Calculated properties

With MS1, we obtain for a neutral Na vacancy in K2NaBP2 [C2/m] (36-atom cell) (remark: doubtful) a net spin magnetization integrated over the cell of 0.482 μB and a highest spin moment of any atom of 0.073 μB.
With PET-MAD-S 1.6 (machine-learned potential), we obtain for Hf3Al2 [#136] an average volume per atom of 19 Å^3/atom.
Calculations on CsO4Br(001) surface [#141] (11.1 Å film) with HSE06 yield a calculated VBM–CBM gap of 5.9 eV.
With MACE-MPA-0+D3(BJ) (machine-learned potential), we obtain for the neutral Vac_S defect (site 5 of 5) in Hf3ZrS5Se3 [#156] (36-atom cell, from the pure elements) an E_f of 3.6 eV.
With r2SCAN, we obtain for CaMgIn [#157] a DOS within ~0.4 eV of EF of 0.537 states/eV per atom.
With HSE06, we obtain for O substituting for N in Hf2Zr2CN [Cmmm] (1 in 4) an energy of substitution of -1.6 eV.
With HSE06, we obtain for Pd(0001) surface [#166] (6.8 Å film) (remark: doubtful) an E_vac − EF of 5.3 eV. In the lab, Pd (phase not stated) shows a work function of 5.2 eV (approximate, in vacuum).
Calculations on Ca3Ga2Ge2 [Immm] with MACE-MPA-0 (machine-learned potential) yield a VRH shear modulus G of 31.54 GPa, an E_VRH of 77.12 GPa, a Poisson's ratio (Voigt–Reuss–Hill average) of 0.223, a speed of sound (longitudinal, polycrystalline) of 4.728 km/s, an isotropic aggregate VS of 2.823 km/s and a Debye temperature derived from elastic moduli of 321.3 K.
With SevenNet-0 (machine-learned potential), we obtain for the Nb_V defect in VPd2Cu [#69] (1 in 8) an energy of substitution of -0.6 eV.
Calculations on a film with its surfaces parallel to the (010) planes of Li2TlCl3 (about 8 Å thick (on the ordered crystal's own axes), with In for the outermost Tl) with PBEsol yield an average nearest-neighbor distance of 2.516 Å, a vertical distance between the top and bottom atoms of 5.251 Å and a substituent–host NN distance in the slab of 3.154 Å.
With SOGGA, we obtain for Sc2Ge3S3Te3 [#160] a DOS within ~0.4 eV of EF of 0.260 states/eV per atom.
With AM05, we obtain for KNbO3(11-20) surface [#148] (10.9 Å film) an electron affinity (EA) of 2.4 eV.
With PBEsol, we obtain for a film with its surfaces parallel to the (110) planes of Ta4WRu (about 9 Å thick, with Fe for the outermost Ru) an E_vac − EF of 4.6 eV.
Calculations on the As_Sn defect (site 2 of 4) in Si6CSn4Ge [#1] (1 in 12) with PBEsol yield an energy of substitution of 0.3 eV.
Calculations on the P_S defect (site 2 of 3) in orthorhombic Cu3AsS4 (1 in 16) with HSE06 yield a calculated maximum gap around the Fermi energy of 0.614 eV and a calculated ε(lowest unoccupied) − ε(highest occupied) of 0.000 eV. Measurements on undoped Cu3AsS4 (Pmn21) find a band gap of 1.24 eV.
With HSE06, we obtain for Au2InSn2Sb [R3m] a DOS within ~0.4 eV of EF of 0.340 states/eV per atom.
With HSE06, we obtain for BaAg4Zn [#187] an average volume per atom of 23 Å^3/atom.
Calculations on BaLaAl2Ge2 [P-3m1] with PET-OMAD-S (machine-learned potential) yield a minimum optical phonon frequency ω_min at the Γ point (imaginary modes negative) of 76.26 1/cm.
Calculations on Cd2HgS3(11-20) surface [#156] (8.3 Å film) with SCAN yield an electron affinity (EA) of 4.5 eV.
Calculations on a neutral Ag-on-Sn antisite (site 1 of 3) in Sr2Ag3AlSn4 [P-4m2] (30-atom cell, from the pure elements) with PBEsol (remark: doubtful) yield an E_f of 0.5 eV.
Calculations on BeHg3Zn2Te6 [#8] with HSE06 yield a calculated maximum gap around the Fermi energy of 1.036 eV and a calculated ε(lowest unoccupied) − ε(highest occupied) of 1.036 eV.
With PBEsol, we obtain for Au3InAl [P21/m] a bulk modulus B0 of 106 GPa.
Calculations on K2NiF4-type Ca2SiO4 with revPBE0 yield a calculated maximum gap around the Fermi energy of 6.989 eV and a calculated ε(lowest unoccupied) − ε(highest occupied) of 6.989 eV.
With rev-vdW-DF2, we obtain for the (010) surface of Rh2AgZn3 [Cmmm] (19.0 Å film) an E_vac − EF of 5.0 eV.